Formula	Space group	Case	experiment	Method	Remark	Result
chalcopyrite CuBS2	-	zinc atom occupying a copper lattice site (Zn_Cu), with 6.25% zinc	undoped CuBS2 (I-42d): band gap 3.61 eV (powder, UV-Vis diffuse reflectance)	HSE06	-	computed largest Eg near the Fermi energy 2.691 eV; computed E_gap (HOMO-LUMO) 0.000 eV
Ge6S3SeTe2	Pm	-	-	WC	-	computed largest Eg near the Fermi energy 0.469 eV; computed E_gap (HOMO-LUMO) 0.469 eV
yttrium scandium indium nitride Y3ScIn4N8	Cm	-	-	HSE06	-	computed largest Eg near the Fermi energy 2.049 eV; computed E_gap (HOMO-LUMO) 2.049 eV
Al3Ga3As2Sb4	Pmm2	neutral arsenic interstitial (As_i), 24-site supercell	-	HSE06	-	computed largest Eg near the Fermi energy 0.249 eV; computed E_gap (HOMO-LUMO) 0.000 eV
CaTi2O4-type Al2MgO4	-	titanium atom occupying an aluminum lattice site (Ti_Al), 1 of 12 replaced	-	r2SCAN+D3(BJ)-ATM	doubtful	computed largest Eg near the Fermi energy 3.198 eV
stannite Cu2ZnSiTe4	I-42m	B substituting for Si, 1 in 4	undoped Cu2ZnSiTe4 (stannite, I-42m): band gap 1.47 eV (300 K, direct)	HSE06	-	computed largest Eg near the Fermi energy 0.949 eV; computed E_gap (HOMO-LUMO) 0.000 eV
Sr2SnO4	P42/ncm	Hf substituting for Sn, 1 in 4	undoped Sr2SnO4 (Cmce): optical gap 4.6 eV (roughly, at an unstated temperature, by optical absorption)	HISS	-	computed largest Eg near the Fermi energy 5.741 eV; computed E_gap (HOMO-LUMO) 5.741 eV
Y3PO3	P-1	N substituting for O (site 3 of 3), 1 in 12	-	HSE06	-	computed largest Eg near the Fermi energy 1.789 eV; computed E_gap (HOMO-LUMO) 0.000 eV
As2Se3	C2/m	ruthenium atom occupying an arsenic lattice site (Ru_As) (6-fold site), 1 of 12 replaced	undoped As2Se3 (amorphous): optical gap 1.76 eV (Tauc plot)	r2SCAN+rVV10	doubtful: the moment doesn't fit the electron count, so bands are partly filled on this k-mesh	computed largest Eg near the Fermi energy 0.310 eV; computed E_gap (HOMO-LUMO) 0.000 eV
CdBeGe2As4	I-4	gallium atom occupying a germanium lattice site (Ga_Ge) (site 1 of 2), 1 of 10 replaced	-	HSE06	-	computed largest Eg near the Fermi energy 1.048 eV; computed E_gap (HOMO-LUMO) 0.000 eV
Pt2SSe2Te	P21	-	-	r²SCAN	-	computed largest Eg near the Fermi energy 1.250 eV; computed E_gap (HOMO-LUMO) 1.250 eV
Sn2Pb3S3Te2	Cm	arsenic atom occupying a sulfur lattice site (As_S) (next to 5 Pb and 1 Sn), 1 of 9 replaced	-	optPBE-vdW	-	computed largest Eg near the Fermi energy 0.459 eV; computed E_gap (HOMO-LUMO) 0.000 eV
sodium neptunium oxide Na5NpO6	C2/m	-	-	PBE0-1/3	-	computed largest Eg near the Fermi energy 4.983 eV; computed E_gap (HOMO-LUMO) 4.983 eV
CdP2	Pna21	Cu substituting for P (site 1 of 2), 1 in 16	undoped CdP2 (P43212): band gap 2.02 eV (single crystal, 293 K)	GW (G0W0@r2SCAN)	-	computed largest Eg near the Fermi energy 1.456 eV; computed E_gap (HOMO-LUMO) 1.456 eV
SnGe2Si3N8	R-3m	-	-	GAM	-	computed largest Eg near the Fermi energy 2.016 eV; computed E_gap (HOMO-LUMO) 2.016 eV
PbC4O4	I41/amd	neutral oxygen interstitial (O_i), 36-site supercell	-	HISS	-	computed largest Eg near the Fermi energy 3.324 eV; computed E_gap (HOMO-LUMO) 3.324 eV; net spin magnetisation per cell 2 Bohr magnetons; largest on-site spin moment 1.770 Bohr magnetons